Simulation summary

| Compound | Space group | System | Functional | Remark | Result | experiment |
|---|---|---|---|---|---|---|
| Cd2FeClBr5 | No. 156 | -1.5% biaxial strain in the (0001) plane | rVV10 | - | lattice parameter a 3.864 Å; unit-cell edge length c 18.63 Å; crystal density 4.933 g/cm³; mean nearest-neighbour distance 2.726 Å; minimum first-shell coordination distance d_min of Cl 2.678 Å; maximum first-shell Cl–neighbour separation r_max 2.678 Å | - |
| Li2BiNbO6 | No. 148 | - | PBEsol | - | E_f -1.97 eV/atom | - |
| Mg3SSe2 | No. 156 | - | PBEsol | without LO-TO splitting | highest phonon wavenumber at q = 0 (without LO–TO splitting) 357 cm⁻¹ | - |
| LiFeN | P63mc | -1.5% uniaxial strain along [0001] | PBEsol | - | lattice parameter a 2.938 Å; unit-cell edge length c 8.290 Å; crystal density 4.115 g/cm³; mean nearest-neighbour distance 1.914 Å; minimum first-shell coordination distance d_min of Fe 1.760 Å; maximum first-shell Fe–neighbour separation r_max 1.760 Å | - |
| ordered In0.5Sc0.5N | No. 156 | -1% uniaxial strain along [1-100] | PBE0 | - | calculated lowest direct bandgap 3.174 eV | - |
| CdZn2Se3 | No. 156 | - | HSE06@PBE | doubtful: differences from other cells or methods may come from unequal k-meshes, smearings or other settings | calculated VBM–CBM gap 1.54 eV | - |
| ZrSe2 | No. 164 | -4.5% uniaxial strain along [11-20] | GFN1-xTB (tight binding) | doubtful: it relaxed to a cell whose proportions differ from the given one's by over 8% | energy difference ΔE with respect to the unstrained lattice 12.05 meV/atom; stress along the uniaxial loading direction (positive for tension) -3.608 GPa | - |
| Ge5C7 | No. 8 | -2.25% biaxial strain in the (010) plane | r2SCAN | - | calculated VBM–CBM gap 0.00 eV | - |
| Tl2BiSbTe4 | No. 12 | +1.5% uniaxial strain along [100], other dimensions held | PBE | - | calculated lowest direct bandgap 0.319 eV | - |
| CSi3 | No. 156 | - | LDA | without LO-TO splitting | highest phonon wavenumber at q = 0 (without LO–TO splitting) 724 cm⁻¹ | - |
| HfSi2 | No. 191 | - | LDA | - | D(E) averaged from about 0.2 eV below to about 0.2 eV above E_F 0.523 states/eV per atom; Fermi-surface average of v_F 7.570 10⁵ m/s | - |
| 6H-SiC | No. 186 | +2% biaxial strain in the (10-10) plane | GFN1-xTB (tight binding) | - | electron effective mass 0.60 m_0 | unstrained SiC (6H, P63mc): electron mass = 0.69 m_e |
| Mn2ZnO4 | No. 88 | - | HSEsol | not the ground state | calculated VBM–CBM gap 2.38 eV | Mn2ZnO4 (spinel, I41/amd): band gap = 1.7 eV (p-type) |
| calcite-type GaBO3 | No. 167 | - | PBE | - | cell volume per atom 9.0 Å³/atom | volume = 8.53 Å³/atom (100 K, diffraction) |
| WS2 | - | two-dimensional (2D) nanosheet, on the lattice of WSe2 | r2SCAN | - | lowest Γ-point phonon frequency excluding acoustic modes (imaginary reported as negative) 277.2 cm⁻¹ | - |
| TiSiC2 | No. 156 | -2% biaxial strain in the (0001) plane | PBE | - | cell volume per atom 11.6 Å³/atom | - |
| BiSbSeTe2 | No. 160 | - | LDA | - | cell volume per atom 30.4 Å³/atom | - |
| PtSe2 | - | two-dimensional (2D) nanosheet | PBE | - | ionisation energy 5.73 eV | - |
| TaSnS2Se2 | - | two-dimensional (2D) nanosheet, +1.6% biaxial strain in its plane | LDA | - | D(E) averaged from about 0.2 eV below to about 0.2 eV above E_F 0.392 states/eV per atom; energy difference ΔE with respect to the unstrained lattice 3.737 meV/atom; avg. in-plane σ_2D (tension > 0) 1.071 N/m | - |
| ordered Sn0.25Si0.75O2 | No. 71 | - | SevenNet-l3i5 (machine-learned potential) | - | bulk elastic modulus 229 GPa | - |
| RbPb2O6I | No. 225 | - | HSE06@PBE | - | calculated lowest direct bandgap 3.410 eV | - |
| Ru7Rh3 | No. 187 | +3% shear strain between [1-100] and [0001] | CHGNet 0.3.0 (machine-learned potential) | - | energy difference ΔE with respect to the unstrained lattice 1.455 meV/atom; shear stress 1.100 GPa | - |
| LaYLuScO6 | R3 | - | r2SCAN | - | directional harmonic mean hole mass ⟨1/m_h*⟩⁻¹ 1.379 m_0 | - |
| TaOTe | Cmmm | - | r2SCAN | - | cell volume per atom 18.5 Å³/atom | - |
| AuCrS2 | R-3m | - | r2SCAN | - | directional harmonic mean hole mass ⟨1/m_h*⟩⁻¹ 0.490 m_0; largest local magnetic moment (spin contribution) 2.772 μB | - |
| Pd2Au3Cu2Si3 | No. 10 | -1.6% uniaxial strain along [010] | PBEsol | - | maximum first-shell Cu–neighbour separation r_max 2.792 Å; average transverse strain 0.693 % | - |
| PbCdSeTe | No. 160 | -0.8% uniaxial strain along [0001] | r2SCAN | - | lattice parameter a 4.339 Å; unit-cell edge length c 21.04 Å; crystal density 7.643 g/cm³; mean nearest-neighbour distance 2.984 Å; minimum first-shell coordination distance d_min of Se 2.898 Å; maximum first-shell Se–neighbour separation r_max 3.098 Å | - |
| C15 TiCo2 | No. 227 | +1.5% uniaxial strain along [001] | PBE | - | calculated VBM–CBM gap 0.00 eV | - |
| zinc blende GaAs | - | +2.4% biaxial strain in the (110) plane | PBE | - | energy difference ΔE with respect to the unstrained lattice 10.45 meV/atom; average in-plane stress (tensile positive) 2.972 GPa | - |
| cubic perovskite CsSnBr3 | - | +2.4% biaxial strain in the (001) plane | PBEsol | - | directional harmonic mean hole mass ⟨1/m_h*⟩⁻¹ 0.049 m_0; average in-plane stress (tensile positive) 1.195 GPa | - |
| CsAgO | No. 63 | - | MACE-MPA-0+D3(BJ) (machine-learned potential) | - | lowest Γ-point phonon frequency excluding acoustic modes (imaginary reported as negative) 23.27 cm⁻¹ | - |
| NiCu2 | No. 225 | - | PBE | - | E_f 0.44 eV/atom | - |